rhombohedral Bi2Se3, ε_biax = +1.6% in the (0001) plane by PET-OMAD-S+D3(BJ) (machine-learned potential) → cell volume per atom 27 Å3/atom [measured: unstrained Bi2Se3 (R-3m): volume = 28.38 Å³/atom (diffraction)]
rock-salt ScN (space group Fm-3m) by PBEsol → cell volume per atom 11 Å3/atom [measured: volume = 11.39 Å³/atom (diffraction)]
Al1 In1 P2 (space group R3m, rhombohedral) by HSE03 → calculated VBM–CBM gap 1.8 eV [measured: Al0.5In0.5P (alloy, F-43m): smallest direct gap = 2.61 eV (film, 6e+17 carriers per cm³, p-type cladding layer in laser structure, photoreflectance)]
Sn4SeSTe2 (space group P4/mmm) by LDA → enthalpy of formation -0.4 eV per atom